When Cd4S3Se (I4/mmm) (+2% uniaxial strain along [100], other dimensions held) is calculated with r2SCAN meta-GGA (remark: without LO-TO splitting), the highest zone-center phonon is 248 cm-1. We ran HSEsol+SOC on the Y-Zn-In compound YZnIn₂ (C2/m) and found that its calculated band gap is 0.00 eV. When PbHOBr (P63mc) is calculated with HSE06 hybrid DFT, the calculated smallest direct gap is 3.996 eV. When MoSi₅Sn₆ (P3m1) is calculated with DFT (PBEsol) (remark: without LO-TO splitting), the highest zone-center phonon is 338 cm-1. We ran BEEF-vdW on the La-Pt-Cu-Au compound La₃Pt₆CuAu₂ (C2/m) (remark: doubtful: it includes the strain energy of another functional's geometry) and found that its formation energy is -0.69 eV/atom. When the Mo-Co-Ag compound Mo₂Co₃Ag (P6̄m2) is calculated with EAM (force field), the shear modulus (Hill average) is 29.99 GPa, the Young's modulus (Hill average) is 83.37 GPa, the elastic constant C11 is 164.9 GPa, the elastic constant C12 is 134.5 GPa, the elastic constant C13 is 79.60 GPa and the elastic constant C33 is 218.7 GPa. We ran WC on Ti₂N₂O (I4/mmm) (remark: doubtful) and found that its hole mass (harmonic mean over directions) is 0.507 m_e. We ran r2SCAN meta-GGA on In₃PAsBi (Imm2) and found that its lowest optical phonon at the zone centre (negative if imaginary) is 31.61 cm⁻¹, its mean lattice thermal conductivity at 300 K is 5.403 W/(m K) and its mean lattice thermal conductivity at 300 K with a single isotope of each element is 5.407 W/(m K). We ran r2SCAN+rVV10 on ordered Al₀.₅In₀.₃₇₅Ga₀.₁₂₅ (P4/mmm) and found that its density of states within about 0.2 eV of the Fermi level is 0.416 states/eV per atom. When LaCu2Ga2 (I4/mmm) is calculated with HSE06 hybrid DFT, the volume is 18.7 Å³/atom. When In₄AlAs₃Sb₂ (Cm) is calculated with DFT (PBEsol), the volume is 29.4 Å³/atom. We ran DFT-LDA on NbCu3 (I4/mmm) and found that its lowest optical phonon at the zone centre (negative if imaginary) is 176.3 cm⁻¹. Measurements on CuZr2 (I4/mmm) at ambient pressure find a volume of 19.33 Å³/atom (diffraction). We ran HSE06 hybrid DFT on the Cu-Zr compound CuZr₂ (C2/m) (at 5 GPa) and found that its volume is 18.8 Å³/atom. We ran SevenNet-l3i5 (machine-learned potential) on CsWBr₆ (cesium tungsten bromide) (R3̄m) and found that its volume is 38.4 Å³/atom. We ran HSE06 hybrid DFT on Ag₅H₄F (R3̄m) and found that its calculated band gap is 0.81 eV. When the Ti-Zn compound Ti₂Zn (P6₃/mmc) is calculated with r2SCAN meta-GGA (remark: doubtful: a missing or small moment may come from starting with too little spin, or none), the volume is 16.0 Å³/atom. We ran r2SCAN meta-GGA on LiNiAl2 (Fm-3m) and found that its density of states within about 0.2 eV of the Fermi level is 0.242 states/eV per atom, its mean Fermi velocity is 9.527 10⁵ m/s, its Drude plasma energy (mean over directions) is 6.931 eV and its resistivity times mean free path, ρλ (mean over directions) is 10.03 10⁻¹⁶ Ω m². When the Ti-Au-Al compound TiAuAl (P6̄2m) (on the lattice of TiIrAl) is calculated with HSE06 hybrid DFT, the density of states within about 0.2 eV of the Fermi level is 0.406 states/eV per atom. When NaRhS₂ (sodium rhodium sulfide) (R3̄m) is calculated with PET-MAD-S 1.6 (machine-learned potential) (remark: without LO-TO splitting), the highest zone-center phonon is 352 cm-1. When LaAuO₂ (lanthanum gold oxide) (R3̄m) (+1.5% biaxial strain in the (0001) plane) is calculated with DFT-LDA (remark: without LO-TO splitting), the highest zone-center phonon is 657 cm-1. When the Ba-Mg-Au-Zn compound BaMgAu₂Zn (I4̄m2) is calculated with DFT (PBEsol), the bulk modulus is 59 GPa. We ran PET-OMat-S (machine-learned potential) on NaN3 (C2/m) and found that its volume is 15.2 Å³/atom. When the Cu-In compound Cu₂In (Cmcm) (+1.5% biaxial strain in the (001) plane) is calculated with HISS (remark: without LO-TO splitting), the highest zone-center phonon is 208 cm-1. When RuCo5 (Cmmm) is calculated with r2SCAN meta-GGA, the density of states within about 0.2 eV of the Fermi level is 0.690 states/eV per atom, the spin polarisation near the Fermi level is -50.98 % and the largest spin moment on one atom is 2.011 μB. We ran DFT (PBEsol) on LiAuH₂ (lithium gold hydride) (R3̄m) (-3% uniaxial strain along [11-20], other dimensions held) and found that its lowest optical phonon at the zone centre (negative if imaginary) is 240.7 cm⁻¹. When W₂Mo₂S₇Se (P3m1) is calculated with HSE06+D3(BJ), the elastic constant C13 is 13.56 GPa, the elastic constant C33 is 85.74 GPa, the elastic constant C44 is 29.56 GPa and the Poisson's ratio (Hill average) is 0.195. We ran r2SCAN meta-GGA on IrAgCuAl (F-43m) (on the lattice of IrPdCuAl) (remark: without LO-TO splitting) and found that its highest zone-center phonon is 308 cm-1. We ran MS2 on CsRb3Au2HCl (Pm) (remark: doubtful: it includes the strain energy of another functional's geometry) and found that its energy of mixing from Cs4Au2HCl and Rb4Au2HCl in the P2/m structure is 1.322 meV/atom. We ran DFT-LDA on wurtzite InAs (P6₃mc) and found that its lowest optical phonon at the zone centre (negative if imaginary) is 37.88 cm⁻¹. When Rb₂CsKAg₄Se₄ (C2/m) is calculated with r2SCAN meta-GGA, the hole mass (harmonic mean over directions) is 0.178 m_e. We ran PET-OMAD-S (machine-learned potential) on the Y-Cu-In compound YCuIn₅ (P4/mmm) and found that its lowest optical phonon at the zone centre (negative if imaginary) is 57.87 cm⁻¹. When Cs₂Rb₂K₃NaS₄ (Fmm2) is calculated with r2SCAN meta-GGA, the mean distance from K to its 4 nearest neighbours is 3.110 Å.